DFT results

ZrV (Fd-3m, cubic) was studied in r2SCAN meta-GGA, where its calculated band-gap energy equals 0.00 eV. Mg3VO6 (R-3, rhombohedral) was studied in r2SCAN meta-GGA, where its calculated band-gap energy equals 0.00 eV. Within r2SCAN meta-GGA, MnGa4 (Pnnm, orthorhombic) is found to have a calculated band-gap energy of 0.00 eV. As measured, MnGa4 (Im-3m) has a band gap of 0 eV (a metal, no gap). Within HSE06 with spin-orbit coupling, Pb4SnTe5 (R-3m, rhombohedral) is found to have a calculated band-gap energy of 0.12 eV. When Pb0.8Sn0.2Te (alloy, Fm-3m) is measured, the band gap is 0.21 eV (300 K, p-type, near-surface region, from extrapolation of capacitance curve, electrolyte capacitance-voltage). magnesium thioaluminate (MgAl2S4) (I-4, tetragonal) was studied in HSE06 hybrid DFT, where its calculated band-gap energy equals 4.41 eV. Experimentally, MgAl2S4 (Pnma) has a band gap of 4.33 eV (single crystal, 13 K, optical absorption). Within DD-r2SCANH with spin-orbit coupling, MgGa2SiAs4 (I-42m, tetragonal) is found to have a calculated band-gap energy of 1.62 eV. disodium selenide (Na2Se) (P63/mmc, hexagonal) was studied in HSE06 hybrid DFT, where its calculated band-gap energy equals 2.04 eV. CaB4O6F2 (P-1, triclinic) was studied in HSE06 hybrid DFT, where its calculated band-gap energy equals 7.93 eV. Within HSE06 hybrid DFT, CuSbSe (Pnma) is found to have a calculated band-gap energy of 0.33 eV. Cr2(PO4)(P2O7) (Cc, monoclinic) was studied in HSE06 hybrid DFT, where its calculated band-gap energy equals 1.37 eV. LaCCl (C2/m) was studied in HSE06 hybrid DFT, where its calculated band-gap energy equals 0.00 eV. actinium mononitride (AcN) (P63mc, hexagonal) was studied in HSE06 hybrid DFT, where its calculated band-gap energy equals 0.85 eV. ScAs3Te6 (P21/m) was studied in HSE06 hybrid DFT, where its calculated band-gap energy equals 0.35 eV. HgAsP (R3m, rhombohedral) was studied in HSE06 hybrid DFT, where its calculated band-gap energy equals 0.87 eV. Within r2SCAN+rVV10, CuPS3 (P42/mnm) is found to have a calculated band-gap energy of 1.35 eV. In experiments on CuPS3 (P42/mnm), the band gap is 2.2 eV (298 K, UV-vis diffuse reflectance). Fe4Ni15Si (P4/mmm, tetragonal) was studied in r2SCAN meta-GGA, where its calculated band-gap energy equals 0.00 eV. Within HSE06 hybrid DFT, chalcopyrite silver aluminum ditelluride is found to have a calculated band-gap energy of 2.09 eV. In the lab, AgAlTe2 (I-42d) shows a band gap of 2.27 eV. Within HSE06 hybrid DFT, dipotassium diselenide (K2Se2) (P-62m, hexagonal) is found to have a calculated band-gap energy of 1.70 eV. Within r2SCAN meta-GGA, PbCu2S3 (Cmc21, orthorhombic) is found to have a calculated band-gap energy of 0.00 eV. Within G0W0 with spin-orbit coupling, HgCd2SeS2 (Cmc21) is found to have a calculated band-gap energy of 1.47 eV. Ba2VO4 (P21/c) was studied in r2SCAN+U, where its calculated band-gap energy equals 1.02 eV. Sc2CuSi2 (P4/mbm, tetragonal) was studied in r2SCAN meta-GGA, where its calculated band-gap energy equals 0.00 eV. GaSiO3 (P-31m, trigonal) was studied in HSE06 hybrid DFT, where its calculated band-gap energy equals 5.44 eV. Sr2NiCu (P63/mmc, hexagonal) was studied in rev-vdW-DF2, where its calculated band-gap energy equals 0.00 eV.